{"formula": "GaBP2", "sg": "P-4m2, No. 115", "xc": "PET-MAD-S 1.6 (machine-learned potential)", "remark": "without LO-TO splitting", "top zone-centre optical mode [cm^-1]": 688}
{"formula": "alpha-rhombohedral elemental boron", "case": "under 5 GPa pressure", "xc": "GGA-PBEsol", "remark": "without LO-TO splitting", "top zone-centre optical mode [cm^-1]": 1213}
{"formula": "ScAuGe", "sg": "P63mc, No. 186", "xc": "GGA-PBEsol", "ΔH_f [eV per atom]": -0.80}
{"formula": "In2PAs", "sg": "R-3m", "xc": "r2SCAN meta-GGA", "mean density of states in a window of roughly ±0.2 eV centred on E_F [states/eV per atom]": 0.512, "mean carrier speed at the Fermi energy [10⁵ m/s]": 6.828, "Hill-averaged shear modulus G_H [GPa]": 35.95, "Hill Young's modulus E_H [GPa]": 93.49, "elastic stiffness coefficient c11 [GPa]": 123.9, "elastic stiffness coefficient c12 [GPa]": 52.43}
{"formula": "W2CoB2", "sg": "Immm, No. 71", "xc": "GGA-PBE", "mean density of states in a window of roughly ±0.2 eV centred on E_F [states/eV per atom]": 0.473}
{"formula": "PbSb2O6-type SrSb2O6", "sg": "P-31m", "xc": "r2SCAN meta-GGA", "mean atomic volume [Å3/atom]": 14.6, "measured": "volume = 14.35 Å³/atom (294 K, diffraction)"}
{"formula": "Ga2PN", "sg": "P-4m2, No. 115", "xc": "GGA-PBEsol", "Hill-averaged shear modulus G_H [GPa]": 66.55, "Hill Young's modulus E_H [GPa]": 168.1, "ω_max(Γ) of the simulation cell [cm^-1]": 491.3, "mixing enthalpy with respect to F-43m GaP and F-43m GaN [meV per atom]": 236.1, "ν_VRH": 0.263, "longitudinal wave velocity of the polycrystalline aggregate [km s⁻¹]": 6.447}
{"formula": "B2 caesium chloride", "xc": "GGA-PBEsol", "ΔH_f [eV per atom]": -2.00, "measured": "formation enthalpy = -442.8 kJ/mol, or -2.295 eV/atom (298 K)"}
{"formula": "ZnCdTe2", "sg": "P-4m2", "xc": "r2SCAN+D4", "mean atomic volume [Å3/atom]": 31.4}
{"formula": "Ge2Si", "sg": "I41/amd, No. 141", "xc": "GGA-PBE", "theoretical band gap E_g [eV]": 0.50}
{"formula": "D022-TiGa3", "xc": "GGA-PBEsol", "mean atomic volume [Å3/atom]": 15.2, "measured": "volume = 15.67 Å³/atom (diffraction)"}
{"formula": "Li2AuSn", "sg": "F-43m, No. 216", "case": "under 16 GPa pressure", "xc": "GGA-PBEsol", "mean atomic volume [Å3/atom]": 14.2, "measured": "Li2AuSn (F-43m) at ambient pressure: volume = 16.68 Å³/atom (diffraction)"}
{"formula": "zinc-blende BP", "sg": "F-43m", "case": "-1.5% biaxial strain in the (111) plane", "xc": "GGA-PBEsol", "remark": "without LO-TO splitting", "top zone-centre optical mode [cm^-1]": 840, "measured": "unstrained BP (zinc blende, F-43m): highest zone-centre phonon = 794 cm⁻¹ (300 K, Raman scattering)"}
{"formula": "ordered Ta0.5Nb0.5P", "sg": "P4/mmm, No. 123", "xc": "GGA-PBEsol", "mean density of states in a window of roughly ±0.2 eV centred on E_F [states/eV per atom]": 0.683, "Hill-averaged shear modulus G_H [GPa]": 83.80, "Hill Young's modulus E_H [GPa]": 219.5, "elastic stiffness coefficient c11 [GPa]": 295.3, "elastic stiffness coefficient c12 [GPa]": 216.9, "elastic stiffness coefficient c13 [GPa]": 65.41}
{"formula": "HfZrCAs", "sg": "P4/mmm, No. 123", "xc": "SevenNet-0 (machine-learned potential)", "remark": "without LO-TO splitting", "top zone-centre optical mode [cm^-1]": 294}
{"formula": "ordered Ta0.5Nb0.5C", "sg": "P-3m1, No. 164", "xc": "GGA-PBE", "remark": "without LO-TO splitting", "top zone-centre optical mode [cm^-1]": 600}
{"formula": "TaNb2CN2", "sg": "P-6m2, No. 187", "xc": "GGA-PBEsol", "elastic stiffness coefficient c33 [GPa]": 817.6, "elastic stiffness coefficient c44 [GPa]": 178.1, "Drude plasma energy ħω_p averaged over directions [eV]": 3.980, "in-plane Drude plasma frequency [eV]": 4.700, "(ρλ)_avg over directions [10⁻¹⁶ Ω m²]": 13.71, "in-plane ρ_0 × λ (⊥ c) [10⁻¹⁶ Ω m²]": 10.16}
{"formula": "Ni3Hf2S2", "sg": "R-3m, No. 166", "xc": "RPBE", "remark": "doubtful: it includes the strain energy of another functional's geometry", "ΔH_f [eV per atom]": -0.41}
{"formula": "TiTaRhAl", "sg": "P4mm", "xc": "GGA-PBEsol", "remark": "without LO-TO splitting", "top zone-centre optical mode [cm^-1]": 304}
{"formula": "MgZnO2", "sg": "P3m1", "case": "+1.5% uniaxial strain along [0001]", "xc": "PET-OMAD-S (machine-learned potential)", "strain energy per atom [meV per atom]": 0.929, "uniaxial stress (+ tensile, − compressive) [GPa]": 1.854}
{"formula": "3C-carborundum", "case": "+1.8% [001]/[110] shear strain", "xc": "GFN1-xTB (tight binding)", "direction-averaged hole mass m_h (harmonic mean) [mₑ]": 0.758, "strain energy per atom [meV per atom]": 2.015, "shearing stress [GPa]": 3.185, "measured": "unstrained SiC (3C, F-43m): hole mass = 0.45 m_e"}
{"formula": "cadmium(II) telluride", "xc": "GGA-PBE", "mean atomic volume [Å3/atom]": 36.2, "measured": "volume = 34.01 Å³/atom (diffraction)"}
{"formula": "cubic strontium difluoride", "xc": "GGA-PBE", "frequency of the lowest Γ-point optical mode (negative values denote imaginary frequencies) [cm^-1]": 223.8}
{"formula": "TaWAl6", "sg": "Cmmm, No. 65", "xc": "r2SCAN meta-GGA", "compression modulus [GPa]": 151}